Simulation summary

At the r²SCAN level, TiNiCo2 (P4/mmm) (remark: doubtful) shows an average volume per atom of 11.6 A^3/atom. At the PBEsol level, Y2CuAl (P4/mmm) shows an average volume per atom of 21.4 A^3/atom. According to PBEsol, YVOSe2 (C2/m) (non-spin-polarized) has an average volume per atom of 16.8 A^3/atom. According to r²SCAN+SOC, Nb2TiSiC4 (P3m1) has an average volume per atom of 12.9 A^3/atom. At the HISS level, HfTiNbSn (P4mm) (under biaxial strain of -1.6% in the (001) plane) shows an average volume per atom of 19.0 A^3/atom. In experiments on HfRu (Pm-3m), the volume is 16.90 Å³/atom (diffraction). At the PBEsol level, B2 HfRu (Pm-3m) shows an average volume per atom of 16.4 A^3/atom. According to PET-MAD-S 1.6 (machine-learned potential), CaYAg2Sn2 (P-3m1) has an average volume per atom of 24.3 A^3/atom. At the PET-OMat-S (machine-learned potential) level, MgCd4S3Se2 (C2/m) shows an average volume per atom of 21.4 A^3/atom.